Crystal	Space group	System	Functional	Result	measured
(110)-oriented Heusler ScCu₂In surface	Fm3̄m	6.7 Å film	MACE-MPA-0 (machine-learned potential)	surface energy 1.2 J/m²	-
monoclinic Ti₃CN₂	C2/m	-	r²SCAN	density of states within about 0.4 eV of the Fermi level 0.346 states/eV per atom	-
trigonal ordered GaTe₀.₅Se₀.₅	P3m1	-	PBE+D3	hole mass (harmonic mean over directions) 0.234 m_e	-
trigonal ordered In₀.₃₇₅Ga₀.₆₂₅Te₀.₃₇₅Se₀.₆₂₅	P3m1	neutral V_Se (site 1 of 5), 48-atom cell, from the pure elements	PBE+D3(BJ)	defect formation energy 3.1 eV	-
tetragonal SiSe₂	I4̄2d	-	GGA-PBE	volume 27 Å³ per atom	SiSe2 (Ibam): volume 28.28 Å³/atom (diffraction)
rhombohedral HfNb₂VC₄	R3m	-	GGA-PBE	volume 11 Å³ per atom	-
PtNiAl3	-	(11-20) film, about 8 Å thick	GGA-PBE	calculated band gap 0.0 eV	-
rosiaite-type SrSb₂O₆	-	neutral V_O, 27-atom cell, from the pure elements	PBEsol+D3	defect formation energy 3.6 eV	-
rhombohedral MnTiI₆	R3	2D sheet, 1 layer	rev-vdW-DF2	ionization potential 5.7 eV	-
monoclinic Hf₅ZrN₆O₃	Cm	-	GGA-PBEsol	energy of mixing from Hf2N2O and Zr2N2O in the Cm structure 2.62 meV/atom	-
(112̄0)-oriented trigonal TiMoC surface	P3m1	4.5 Å film	GGA-PBEsol	work function 3.6 eV	-
B2CSe	R3m	sheet, 3 layers	GGA-PBE	electron affinity 3.6 eV	-